DFT results

We ran DFT-r2SCAN on the neutral Li vacancy (11-fold site) in hexagonal trilithium bismuthide (Li3Bi) (P63/mmc, hexagonal) (24-atom cell, Li-rich) (remark: doubtful: it includes the strain energy of another functional's geometry) and found that its formation energy is 1.5 eV.

We ran HSE06@PBE on the (110) surface of indium(III) phosphide (InP) (8.4 Å film) and found that its electron affinity is 3.8 eV. Experimentally, it has an electron affinity of 4.38 eV (single crystal, (110) face, photoelectric threshold minus gap).

When cubic Na4BrCl3 (Pm-3m, cubic) is calculated with DFT-HSE06, the theoretical band gap is 6.2 eV.

When a substitutional Sb impurity at the S site (site 1 of 4) in monoclinic Zn3S2Se (Cm, monoclinic) (12.5% Sb) is calculated with DFT-r2SCAN (remark: doubtful), the net spin moment of the cell is 0.332 μB and the largest spin moment on one atom is 0.086 μB.

We ran DFT-PBE on Sc substituting for Zr (site 2 of 2) in Zr3TiN4 (R-3m) (1 in 12) and found that its lattice constant a is 3.195 Å, its lattice constant c is 31.16 Å, its mean distance from the doped site to its 6 nearest neighbours is 2.260 Å and its change in volume per atom is -0.395 %.

We ran PBE+D3(BJ) on the (11-20) trigonal InGa2AsSb2 surface (P3m1, trigonal) (8.6 Å film) and found that its ionization energy is 4.6 eV.

When monoclinic MgZn5O6 (Cm, monoclinic) is calculated with PBE0@PBE, the theoretical widest gap near the Fermi level is 3.557 eV and the theoretical gap between filled and empty levels is 3.557 eV.

We ran rev-vdW-DF2 on the (001) orthorhombic W2MoSi6 surface (Fmmm, orthorhombic) (20.4 Å film) (remark: doubtful: it includes the strain energy of another functional's geometry) and found that its surface energy is 2.6 J/m2.

When hexagonal SnGe2Si3C6 (P-62m, hexagonal) is calculated with DFT (LDA), the volume is 15 Å³/atom.

When the (100) t-zirconium oxide surface (10.8 Å film) is calculated with HSE06@PBE, the ionization energy is 7.0 eV.

When Sc substituting for Zr in ZrAg (R-3m) (1 in 16) is calculated with DFT-r2SCAN, the substitution energy is -0.1 eV.

When perovskite potassium magnesium trifluoride is calculated with vdW-DF-C09, the volume is 13 Å³/atom. As measured, it has a volume of 12.67 Å³/atom (diffraction).

When the (0001) rhombohedral elemental antimony surface (R-3m, rhombohedral) (14.7 Å film) is calculated with DFT (LDA), the work function is 4.5 eV. In the lab, Sb (rhombohedral, R-3m) shows a work function of 4.55 eV.

When the (110) L10 AuCu surface (8.1 Å film) is calculated with DFT (LDA) (remark: doubtful: it includes the strain energy of another functional's geometry), the surface energy is 1.6 J/m2.

When a neutral Nb antisite on the Ge site in A15 triniobium germanide (32-atom cell, Nb-rich) is calculated with DFT-PBEsol, the formation energy is -0.6 eV.

We ran DFT-PBE on the (11-20) CuPt-ordered InGaSb2 surface (6.8 Å film) and found that its ionization energy is 4.6 eV.

When tetragonal Rb4SeS (P4/mmm, tetragonal) is calculated with DFT-PBE, the highest zone-centre vibration of the computed cell is 148.8 cm⁻¹ and the energy of mixing from Rb2Se and Rb2S in the Fm-3m structure is 2.741 meV/atom.

We ran DFT-PBEsol on a substitutional Ga impurity at the Co site (4-fold site) in tetragonal cobalt(II,III) sulfide (Co3S4) (I41/amd, tetragonal) (1 in 12) (remark: doubtful: it includes the strain energy of another functional's geometry) and found that its substitution energy is 0.1 eV.

We ran r²SCAN+D3(BJ) on a two-dimensional (2D) nanosheet of 1T-tantalum(IV) sulfide (1 layer) and found that its work function is 5.1 eV. In experiments on TaS2 (P-3m1), the work function is 5.2 eV.

When a substitutional Au impurity at the Ag site in rocksalt silver(I) chloride (1 in 16) is calculated with DFT-PBE, the theoretical widest gap near the Fermi level is 0.740 eV and the theoretical gap between filled and empty levels is 0.740 eV. In the lab, undoped AgCl (Fm-3m) shows a band gap of 3.25 eV (indirect).

We ran DFT-PBEsol on the (11-20) surface of Pb2SSe (R-3m) (6.5 Å film) (remark: doubtful: it includes the strain energy of another functional's geometry) and found that its surface energy is 0.7 J/m2.

When the (10-10) surface of WN (P63mc) (10.1 Å film) is calculated with DFT (LDA) (remark: doubtful: it includes the strain energy of another functional's geometry), the surface energy is 1.8 J/m2.

When a substitutional Al impurity at the Cd site (site 4 of 4) in monoclinic MgCd4ZnTe6 (Cm, monoclinic) (1 in 12) is calculated with DFT-PBE, the lattice constant a is 15.29 Å, the lattice constant b is 4.616 Å, the lattice constant c is 13.05 Å, the mean distance from the doped site to its 4 nearest neighbours is 2.709 Å and the change in volume per atom is -0.105 %.

We ran LAK on the (010) monoclinic MgCdZn2Te4 surface (Cm, monoclinic) (11.0 Å film) (remark: doubtful: it includes the strain energy of another functional's geometry) and found that its surface energy is 0.3 J/m2.